{"formula": "Ga1 Ge1 Sb1 Se4", "case": "freestanding sheet", "xc": "GLLB-SC", "computed energy band gap [eV]": 0.6}
{"formula": "Li2NdIn", "sg": "Fm-3m", "xc": "PBEsol", "remark": "not the ground state", "magnetic moment [μB per atom]": 0.9}
{"formula": "CoNi2Si6", "sg": "Immm", "case": "+0.75% biaxial strain in the (001) plane", "xc": "PBEsol", "average volume per atom [Å³ per atom]": 13}
{"formula": "KNi2Se2", "sg": "I4/mmm", "case": "-1% biaxial strain in the (001) plane", "xc": "PBEsol", "lattice parameter along the a axis [Å]": 3.834, "c-axis lattice parameter [Å]": 12.99, "density [g/cm³]": 5.468, "average nearest-neighbour interatomic distance [Å]": 2.536, "smallest first-neighbour distance of nickel [Å]": 2.342, "distance from Ni to its farthest first-shell neighbor [Å]": 2.342, "measured": "unstrained KNi2Se2 (tetragonal ThCr2Si2-type, I4/mmm): a = 3.91, c = 13.414 Å (powder, diffraction)"}
{"formula": "CSiO4", "sg": "P21", "xc": "LDA", "remark": "doubtful: it includes the strain energy of another functional's geometry", "ΔHf [eV atom⁻¹]": -2.1}
{"formula": "Ge1 Si1 W1", "sg": "Ibam", "case": "+1.2% uniaxial strain along [010]", "xc": "r²SCAN", "computed energy band gap [eV]": 0.0}
{"formula": "Ag1 Ni4 Zn5", "sg": "P4/mmm", "xc": "r²SCAN", "density of states within about 0.2 eV of the Fermi energy [states/eV per atom]": 0.326}
{"formula": "Fe2InO4", "sg": "R-3m", "case": "+3% biaxial strain in the (0001) plane", "xc": "PBEsol", "average volume per atom [Å³ per atom]": 12}
{"formula": "Ti5Al2C3", "sg": "R-3m", "xc": "PET-OMat-S (machine-learned potential)", "average volume per atom [Å³ per atom]": 13}
{"formula": "In1 Ni2 O6 Sb1", "sg": "R3", "case": "+2% biaxial strain in the (0001) plane", "xc": "PW91+U", "magnetic moment [μB per atom]": 0.0}
{"formula": "ZrMo2O8", "case": "sheet, +2% biaxial strain in its plane", "xc": "HSE06@PBE", "computed energy band gap [eV]": 5.1}
{"formula": "Ca1 Ga2", "sg": "P6/mmm", "case": "started as P6/mmm", "xc": "r²SCAN", "remark": "doubtful: it includes the strain energy of another functional's geometry", "ΔHf [eV atom⁻¹]": -0.5, "measured": "Ca1 Ga2 (P63/mmc): formation enthalpy -116 kJ/mol (give or take 0.05, at 298 K, by liquid-gallium solution calorimetry)"}
{"formula": "Al3 As2 In2 P3", "sg": "R3m", "case": "+0.8% biaxial strain in the (0001) plane", "xc": "PBEsol", "remark": "doubtful", "average electron effective mass [m_e]": 0.36}
{"formula": "ordered Sn0.25Si0.75", "sg": "P-4m2", "case": "+1.5% uniaxial strain along [110]", "xc": "LDA", "remark": "doubtful: the gap is so narrow that the bands may be crossed or inverted", "computed smallest direct gap [eV]": 0.325}
{"formula": "O4 Ta1 Y1", "sg": "P-4m2", "xc": "LDA", "computed energy band gap [eV]": 2.3, "measured": "O4 Ta1 Y1 (phase not stated): optical gap 5.0 eV (luminescence excitation spectrum)"}
{"formula": "wurtzite GaN", "case": "+0.5% biaxial strain in the (0001) plane", "xc": "PBEsol", "average volume per atom [Å³ per atom]": 11, "measured": "unstrained GaN (P63mc): volume 11.52 Å³/atom (diffraction)"}